First-principles data

When ordered Ta₀.₅Nb₀.₅Ru (P4/mmm) (biaxial ε_∥ = +0.8%, (001) plane) is calculated with optB88-vdW, the calculated band gap is 0.00 eV. When VPb3 (Pm-3n) is calculated with PW91, the volume is 27.3 Å³/atom. When Al₂GaP₃ (Cc) is calculated with HSE06@PBE, the calculated band gap is 2.30 eV. We ran SevenNet-l3i5 (machine-learned potential) on MgZn3SnO6 (R3m) and found that its lowest optical phonon at the zone centre (negative if imaginary) is 59.93 cm⁻¹. We ran Stillinger-Weber (force field) on ordered ZnSe₀.₄Te₀.₆ (R3m) (biaxial ε_∥ = +1%, (101̄0) plane) and found that its volume is 26.4 Å³/atom. When LuVN₂F₂ (P4̄m2) (lattice fixed to that of LuTaN₂F₂) is calculated with DFT-PBE (remark: doubtful), the mean distance to the nearest neighbour is 2.003 Å. When a sheet of SnO is calculated with DFT-PBEsol (remark: doubtful: it relaxed to a cell whose proportions differ from the given one's by over 8%), the mean electron mass is 0.43 m_e. When Mg4SeTe3 (Pmm2) is calculated with r2SCAN+D3(BJ), the shear modulus (Hill average) is 14.52 GPa, the Young's modulus (Hill average) is 39.06 GPa, the Poisson's ratio (Hill average) is 0.345, the longitudinal speed of sound in a polycrystal is 4.053 km/s and the transverse speed of sound in a polycrystal is 1.973 km/s. We ran DFT-r2SCAN on strontium digallide (P6/mmm) and found that its lattice constant a is 4.308 Å, its lattice constant c is 4.790 Å, its density is 4.899 g/cm³, its mean distance to the nearest neighbour is 2.809 Å, its shortest distance from Ga to its first shell of neighbours is 2.487 Å and its longest distance from Ga to its first shell of neighbours is 2.487 Å. Experimentally, it has a = 4.345 Å (AlB2 type). When MgCoNi₂C (P4/mmm) is calculated with DFT-PBEsol, the density of states at the Fermi level is 0.674 states/eV per atom, the shear modulus (Hill average) is 91.69 GPa, the Young's modulus (Hill average) is 238.9 GPa, the elastic constant C11 is 358.8 GPa, the elastic constant C12 is 120.0 GPa and the elastic constant C13 is 107.7 GPa. When monoclinic indium monoselenide is calculated with DFT (LDA), the calculated band gap is 0.46 eV. When InSe (R3m) is measured, the band gap is 1.26 eV (300 K, Photoluminescence). We ran DFT-PBE on Mg₇MnAs₄ (P4̄2m) (at 3 GPa) and found that its change in volume is -7.241 %. We ran rSCAN on ZnO (F-43m) and found that its volume is 11.7 Å³/atom. As measured, ZnO (P63mc) has a volume of 11.80 Å³/atom (diffraction). We ran DFT (LDA) on PbCd₃Se₄ (Cm) (biaxial ε_∥ = +1.2%, (100) plane) and found that its energy relative to the unstrained cell is 1.521 meV/atom and its mean in-plane stress, positive in tension is 0.834 GPa. We ran DFT-PBE on rock-salt RbF (Fm-3m) (-3% biaxial strain in the (110) plane) (remark: without LO-TO splitting) and found that its top optical phonon is 171 cm-1. In the lab, unstrained RbF (Fm-3m) shows a highest zone-centre phonon of 156 cm⁻¹ (far-infrared reflection). We ran DFT (LDA) on Fe₂CoPd₂ (I4mm) and found that its density of states within about 0.2 eV of the Fermi level is 0.819 states/eV per atom, its spin polarisation near the Fermi level is -37.71 % and its largest spin moment on one atom is 2.728 μB.